Simulation summary

At the r2SCAN meta-GGA level, the (131) face of NdCrBeB3 (#65) shows a surface energy of 1.98 J/m².

In the lab, LuBO3 (R-3c) shows a volume of 11.31 Å³/atom (diffraction). At the PBE0 level, LuBO3 (P-62c) shows a volume of 12.4 Å³ per atom.

At the r2SCAN meta-GGA level, Zr2B2C (#194) shows a resistivity at 300 K of a square wire 8 nm wide in r2SCAN of 24.9 μΩ cm.

According to HSE06 hybrid DFT, Ba2AgBi (Fm-3m) has a computed least direct gap of 0.76 eV.

According to AMSET (on HSE06's bands), CsZnInAs2 (P42/mmc) has a mobility of electrons in the photodiode of 61.5 cm²/(V s) and a mobility of holes in the photodiode of 16.9 cm²/(V s).

At the r2SCAN meta-GGA level, the (001) face of Mo5Si2As (#140) shows a surface energy of 1.33 J/m².

According to HSE06 hybrid DFT, ordered Ba0.5Ca0.5LaOF3 (#160) has a computed band gap of 5.87 eV.

According to r2SCAN+rVV10, MgZnAsI (#166) (temperature: 300) has a lattice thermal conductivity in its best direction at 300 K by the Boltzmann equation in r2SCAN of 2.66 W/(m K), a mean lattice thermal conductivity with one isotope of each element at 300 K by the Boltzmann equation in r2SCAN of 2.01 W/(m K), a share of the heat-carrying phonons' scattering that is by four-phonon collisions at 300 K by the Boltzmann equation in r2SCAN of 9.9 %, a free path beyond which half of the heat is carried at 300 K by the Boltzmann equation in r2SCAN of 14.3 nm, a lattice thermal conductivity along a at 300 K by the Boltzmann equation in r2SCAN of 2.66 W/(m K) and a lattice thermal conductivity along b at 300 K by the Boltzmann equation in r2SCAN of 2.66 W/(m K).

At the HSE06 hybrid DFT level, Na3In2Hf4N8F (#166) shows a computed band gap of 1.43 eV.

According to linear response in r2SCAN, MoB (#11) (spin-orbit: if heavy) has an electron-phonon coupling λ of 0.87.

According to HSE06 hybrid DFT, Be3MoN4 (Pmn21) has a computed band gap of 3.60 eV.

At the perturbation theory (r2SCAN) level, AuAlSi2As4 (I-4) (temperature: 600, bands: hse06, carriers: electrons, doping: 19) shows an electronic permittivity, as AMSET was given it of 14.2.